{"formula": "BiAuF6", "sg": "Fm-3m", "xc": "DFT-r2SCAN", "density [g/cm³]": 5.329, "mean distance to the nearest neighbour [Å]": 2.146, "lattice constant a [Å]": 8.654, "mean distance from the Bi site to its 6 nearest neighbours [Å]": 2.187}
{"formula": "K3BrCl2F6", "sg": "C2/m", "xc": "DFT-PBEsol", "density [g/cm³]": 2.272, "mean distance to the nearest neighbour [Å]": 2.095, "lattice constant a [Å]": 7.477, "lattice constant b [Å]": 12.93, "lattice constant c [Å]": 6.253, "β of the conventional cell [°]": 112.5}
{"formula": "AgCu3LuMg", "sg": "R3m, no. 160", "xc": "DFT-r2SCAN", "density [g/cm³]": 8.583, "mean distance to the nearest neighbour [Å]": 2.693, "lattice constant a [Å]": 5.088, "lattice constant c [Å]": 12.89, "mean distance from the Lu site to its 16 nearest neighbours [Å]": 3.052}
{"formula": "Sc3Sb2S", "sg": "Immm, no. 71", "xc": "DFT-r2SCAN", "density [g/cm³]": 4.973, "mean distance to the nearest neighbour [Å]": 2.776, "lattice constant a [Å]": 3.960, "lattice constant b [Å]": 5.726, "lattice constant c [Å]": 12.09, "mean distance from the Sb site to its 6 nearest neighbours [Å]": 2.891}
{"formula": "AgAuSe4", "sg": "P2/c, no. 13", "xc": "DFT-r2SCAN", "density [g/cm³]": 7.187, "mean distance to the nearest neighbour [Å]": 2.443, "lattice constant a [Å]": 8.396, "lattice constant b [Å]": 4.371, "lattice constant c [Å]": 9.256, "β of the conventional cell [°]": 122.4}
{"formula": "LiCu2Sb2", "sg": "I4/mmm", "xc": "DFT-r2SCAN", "density [g/cm³]": 6.004, "mean distance to the nearest neighbour [Å]": 2.736, "lattice constant a [Å]": 4.280, "lattice constant c [Å]": 11.40, "mean distance from the Sb site to its 5 nearest neighbours [Å]": 2.628}
{"formula": "MoAs2", "sg": "C2/m", "xc": "DFT-r2SCAN", "density [g/cm³]": 8.008, "mean distance to the nearest neighbour [Å]": 2.545, "lattice constant a [Å]": 9.072, "lattice constant b [Å]": 3.329, "lattice constant c [Å]": 7.744, "β of the conventional cell [°]": 119.3, "observed": "a = 9.064, b = 3.295, c = 7.715 Å (on the paper's own axes)"}
{"formula": "Pt3Co3MoCr2Ta3", "sg": "P-1, no. 2", "xc": "DFT-PBEsol", "density [g/cm³]": 15.23, "mean distance to the nearest neighbour [Å]": 2.635, "lattice constant a [Å]": 5.319, "lattice constant b [Å]": 5.360, "lattice constant c [Å]": 6.573, "mean distance from Mo to its 12 nearest neighbours [Å]": 2.700}
{"formula": "PtTiSi", "sg": "F-43m, no. 216", "case": "(001) in-plane biaxial strain of +1%", "xc": "DFT-r2SCAN", "density [g/cm³]": 8.824, "mean distance to the nearest neighbour [Å]": 2.549, "shortest distance from Pt to its first shell of neighbours [Å]": 2.549, "longest distance from Pt to its first shell of neighbours [Å]": 2.549, "strain normal to the (001) plane [%]": -1.129}
{"formula": "HfCa6O8", "sg": "Fm-3m, no. 225", "xc": "DFT-HSE06", "density [g/cm³]": 4.186, "mean distance to the nearest neighbour [Å]": 2.251, "lattice constant a [Å]": 9.538, "mean distance from Ca to its 6 nearest neighbours [Å]": 2.396}
{"formula": "Lu2S2Te", "sg": "Immm, no. 71", "xc": "DFT-HSE06", "density [g/cm³]": 6.292, "mean distance to the nearest neighbour [Å]": 2.744, "lattice constant a [Å]": 4.098, "lattice constant b [Å]": 5.273, "lattice constant c [Å]": 13.23, "mean distance from the Lu site to its 6 nearest neighbours [Å]": 2.791}
{"formula": "Y3NiLi2Al3", "sg": "P-62m", "xc": "DFT-r2SCAN", "density [g/cm³]": 3.837, "mean distance to the nearest neighbour [Å]": 2.721, "lattice constant a [Å]": 7.055, "lattice constant c [Å]": 4.220, "mean distance from the Li site to its 9 nearest neighbours [Å]": 2.961}